When NbZr₂TiN₂ [No. 38] (using the HfZr₂TiN₂ cell parameters) is calculated with DFT (r2SCAN), the ⟨dNN⟩ is 2.180 Å and the mean bond length between the Nb site and its 3 nearest neighbours is 2.225 Å.

When CoNiW₂P₄ [No. 164] is calculated with DFT-PBEsol, the volume per atom is 13.0 Å^3/atom.

When TaV5Rh2 [P-4m2] (+2% biaxial strain in the (001) plane) is calculated with PET-OMAD-S (machine-learned potential), the volume per atom is 14.1 Å^3/atom.

We ran rVV10 on Kr [No. 225] ((111) in-plane biaxial strain of +3%, no out-of-plane cell relaxation) and found that its directional harmonic mean hole mass ⟨1/mh*⟩⁻¹ is 1.761 m_e, its E_strain is 1.587 meV/atom and its avg. in-plane stress (+ = tension) is 0.324 GPa.

When NbW₂S₅Te [No. 8] is calculated with r²SCAN+D3(BJ), the formation enthalpy is -0.92 eV per atom.

We ran optB88-vdW on Ti3Au3Zn3Al2Ga [P-1] (remark: doubtful: it includes the strain energy of another functional's geometry) and found that its formation enthalpy is -0.38 eV per atom.

We ran DFT (r2SCAN) on LN-type ZnSnO₃ (+2.4% [11̄00] uniaxial strain) and found that its volume per atom is 11.4 Å^3/atom.

We ran hybrid DFT (HSE06) on SrAg₂SiTe₃Se [No. 1] and found that its volume per atom is 30.1 Å^3/atom.

We ran hybrid DFT (HSE06) on RuGe [No. 191] and found that its calculated band-gap energy is 0.00 eV. Experiment gives RuGe (B20 cubic, P213) a band gap of 0.15 eV (ceramic, electrical resistivity).

When wurtzite AlSb is calculated with DFT-PBEsol, the calculated direct gap Eg,dir is 0.955 eV. As measured, AlSb (zincblende, F-43m) has a smallest direct gap of 2.22 eV.

We ran DFT (r2SCAN) on Ba₂In₆Cd [No. 164] and found that its bulk modulus K is 38 GPa.

When In₂SeS [No. 160] is calculated with PBEsol+D3, the calculated band-gap energy is 0.43 eV.

When YPd2Bi [P4/mmm] (P4/mmm order with 67% unlike pairs) is calculated with DFT (r2SCAN), the calculated band-gap energy is 0.00 eV.

When TiFe₄In [No. 216] ((111)-plane biaxial strain: +0.8%) is calculated with DFT-PBEsol (remark: doubtful), the magnetization M is 1.00 Bohr magnetons per atom.

We ran MACE-MPA-0 (machine-learned potential) on Rb₂PdO₂ [No. 71] and found that its lowest ω_opt(Γ) (< 0 if imaginary) is 53.39 cm-1.

When Cs₂RbFe₂F₇ [No. 139] is calculated with PBE+U, the lattice parameter a is 4.361 Å and the unit-cell edge length c is 22.97 Å.